First-principles data

LC-ωPBE run on InGaZnO4 (R3m), ε = -4.5% along [11-20], all other strain components zero finished: calculated E_g^dir = 8.609 eV, strain energy = 22.93 meV atom⁻¹, longitudinal stress in uniaxial tension (+) or compression (−) = -14.71 GPa [measured: unstrained InGaZnO4 (R-3m): band gap = 3.27 eV (powder, optical gap)]
HSE run on KLiBe2P2 (P-3m1) finished: calculated E_g^dir = 2.535 eV
optPBE-vdW run on Li2ZnSiSe2S2 (C2) finished: calculated E_g^dir = 3.031 eV
HISS run on Hg3ZnSeTe3 (Pmm2), +1.6% biaxial strain parallel to (001) finished: calculated E_g^dir = 0.623 eV, strain energy = 2.998 meV atom⁻¹, average in-plane stress (tensile positive) = 0.953 GPa
HSE run on CsIF6 (R-3m) finished: calculated E_g^dir = 5.318 eV, reciprocal of the direction-averaged inverse hole effective mass = 5.985 m_e, G_Hill = 2.10 GPa, Hill-averaged Young's modulus = 5.77 GPa, elastic stiffness constant C11 = 12.09 GPa, elastic stiffness constant C12 = 5.85 GPa
HSE run on MgCdSn2P2As2 (P1), under uniaxial strain of +1.5% in the [100] direction finished: calculated E_g^dir = 1.169 eV, strain energy = 0.971 meV atom⁻¹, longitudinal stress in uniaxial tension (+) or compression (−) = 0.795 GPa
TPSS run on zinc-blende BeS (F-43m), +1.5% biaxial strain in the (110) plane, other dimensions held finished: calculated E_g^dir = 5.716 eV
HSE run on KTiF5 (Immm) finished: calculated E_g^dir = 6.359 eV